Simulation summary

KLiTe [Pnma]
functional: DFT-r2SCAN
remark: without LO-TO splitting
highest zone-center phonon frequency: 296 cm-1

Rb₂MgI₄ [No. 139]
functional: ωB97X
calculated smallest direct gap: 8.325 eV

Mg₃CdAs₈ [No. 21]
functional: DFT-r2SCAN
mean electron effective mass: 0.16 m_e

Ag₂HgSnS₄ [No. 121]
functional: r²SCAN+D3(BJ)-ATM
hole mass (harmonic mean over directions): 0.181 m_e

AlB2-type ZrB₂
functional: AM05
density of states within about 0.2 eV of the Fermi level: 0.105 states/eV per atom

CdTe [No. 160]
functional: DFT-r2SCAN
remark: doubtful
mean electronic relative permittivity: 7.351
long-wavelength refractive index (mean over directions): 2.711
experimental value: CdTe (F-43m): refractive index = 2.75 (below the absorption edge); CdTe (zincblende, F-43m): electronic permittivity = 7.1 (300 K)

CSi2 [I41/amd]
functional: DFT-r2SCAN
formation energy: 0.17 eV/atom

CsMgBeI5 [P1]
functional: DFT-HSE06
density: 3.713 g/cm³
mean distance to the nearest neighbour: 2.680 Å
lattice constant a: 6.509 Å
lattice constant b: 7.044 Å
lattice constant c: 8.843 Å
mean distance from the I site to its first shell of neighbours: 2.467 Å

W₅Nb₄ [No. 12]
functional: r²SCAN+D3(BJ)-ATM
density of states within about 0.2 eV of the Fermi level: 0.526 states/eV per atom

zinc-blende SiGe [No. 216], +0.5% biaxial strain in the (111) plane
functional: DFT-r2SCAN
energy relative to the unstrained cell: 0.616 meV/atom
mean in-plane stress, positive in tension: 1.031 GPa

BaSrMgAs₂ [No. 36], at 1.5 GPa
functional: DFT-HSE06
calculated band gap: 1.47 eV

rhombohedral Sb [R-3m]
functional: rVV10
volume: 33.1 Å³/atom
experimental value: volume = 29.96 Å³/atom (4 K, diffraction)

SrTaO₃ [No. 74]
functional: HSEsol
density of states within about 0.4 eV of the Fermi level: 0.192 states/eV per atom

MgTi₂Pd₃ [No. 123]
functional: DFT (LDA)
density of states within about 0.2 eV of the Fermi level: 0.967 states/eV per atom

Sc₃Pt₂Al [No. 71]
functional: DFT-PBEsol
formation energy: -1.00 eV/atom

ZrTiSi2 [Pmc21]
functional: DFT-HSE06
remark: doubtful: it includes the strain energy of another functional's geometry
formation energy: -0.89 eV/atom

Li₂Na₂HfTe₄ [No. 21]
functional: DFT-PBEsol
remark: without LO-TO splitting
highest zone-center phonon frequency: 460 cm-1

Al, +2.25% shear strain between [001] and [110]
functional: DFT (LDA)
density of states within about 0.2 eV of the Fermi level: 0.382 states/eV per atom
mean Fermi velocity: 14.84 10⁵ m/s
Drude plasma energy (mean over directions): 12.49 eV
resistivity times mean free path, ρλ (mean over directions): 5.064 10⁻¹⁶ Ω m²
energy relative to the unstrained cell: 1.146 meV/atom
shear stress: 1.132 GPa
experimental value: unstrained Al (Fm-3m): plasma energy = 12.5 eV (Drude fit to optical data), product of resistivity and mean free path = 7.6 10⁻¹⁶ Ω m² (single crystal, by Fuchs' model, residual resistivity against thickness)

Sn₄SiGe₃ [No. 8], -0.5% uniaxial strain along [001]
functional: GFN1-xTB (tight binding)
remark: without LO-TO splitting
highest zone-center phonon frequency: 369 cm-1

Cd₄MgS₅ [No. 160]
functional: PET-OMat-S (machine-learned potential)
remark: without LO-TO splitting
highest zone-center phonon frequency: 353 cm-1

LiNbIrIn [No. 216]
functional: PET-OMat-S (machine-learned potential)
shear modulus (Hill average): 68.02 GPa
Young's modulus (Hill average): 177.9 GPa
elastic constant C11: 214.7 GPa
elastic constant C12: 123.9 GPa
elastic constant C44: 89.15 GPa
Poisson's ratio (Hill average): 0.308

Ca₂SiGeO₆ [No. 225]
functional: DFT-PBEsol
formation energy: -2.62 eV/atom

RbAg3Se2 [P-3m1]
functional: PET-MAD-S 1.6 (machine-learned potential)
volume: 30.9 Å³/atom
experimental value: RbAg3Se2 (C2/m): volume = 24.75 Å³/atom (diffraction)

Na₂CoSnI₆ [No. 146]
functional: DFT-r2SCAN
remark: doubtful
hole mass (harmonic mean over directions): 0.695 m_e
shear modulus (Hill average): 7.51 GPa
Young's modulus (Hill average): 19.89 GPa
elastic constant C11: 30.16 GPa
elastic constant C12: 13.83 GPa
elastic constant C13: 13.62 GPa